Crystal  Space group  System  Method  Cell volume per atom [Å^3/atom]  measured
Sc8ON7  Fm-3m  -  r²SCAN  11.3  -
W3TeF16  P1  -  r2SCAN+rVV10  15.8  -
Sn2TeBr2  R-3m  -  HSE06+D3  32.0  -
Re2OsI9  P21/m  -  r2SCAN+rVV10  36.2  -
AuPt5Ti5YGe6  Pmm2  -  PBEsol  18.1  -
Sb2TeSe2  R-3m  -  r2SCAN+rVV10  29.0  Sb2TeSe2 (R3m): volume 28.79 Å³/atom (diffraction)
Zr6GeSi  P-4  -  r²SCAN  20.9  -
Ga15CdCu16Se16S15At  P1  -  r2SCANh  20.6  -
PdPtCu  P3m1  -  r²SCAN  14.0  -
YLaN2  Pnma  -  r²SCAN  19.2  -
PtReHf2  Fm-3m  -  r²SCAN  17.7  -
Ga3AsTe3  R3m  -  r2SCAN+rVV10  28.4  -
Ta16S33  R3m  -  r2SCAN+rVV10  20.4  -
K2Zn(SO4)2·6H2O  P21/c  -  r²SCAN  10.4  volume 10.62 Å³/atom (diffraction)
Nb2YC3  P-3m1  -  r²SCAN  12.5  -
Sn2Hf5Na2B8  P-3m1  -  r²SCAN  14.0  -
LiSr2Mg2AlN4  P1  -  r²SCAN  13.5  -
HfGe4O10  Pbcn  -  r²SCAN  9.6  -
GaTiRh2  P4/mmm  -  PBEsol  13.9  -
RuLaSi  P4/nmm  -  r²SCAN  21.6  volume 20.92 Å³/atom (diffraction)
Sn3As2  R-3m  -  r2SCAN+rVV10  25.2  -
Ni3Ge3V2O12  C2/m  -  r2SCAN+U  10.4  -
Pt4ThBa  F-43m  -  r²SCAN  20.3  -
CaFeSnSb2P6O24  R3  -  r2SCAN+U  12.9  -
Ni5AlPb2  I4/mmm  -  r²SCAN  16.1  -
ZrHf4C4N  C2/m  -  r²SCAN  12.4  -
Mg2ZnBeSe4  I-4  -  r²SCAN  22.9  -
SnAs2O7  P212121  -  r²SCAN  15.2  -
cadmium oxalate  P21/c  -  r2SCAN+rVV10  11.4  volume 11.66 Å³/atom (293 K, diffraction)
GeSb6Te4  R-3m  spin polarisation off  r2SCAN+rVV10  30.8  -
Zn8Cd16HgMg7O32  C2/m  -  r2SCANh  11.3  -
TaGdCa2O6  P21  -  r²SCAN  13.2  -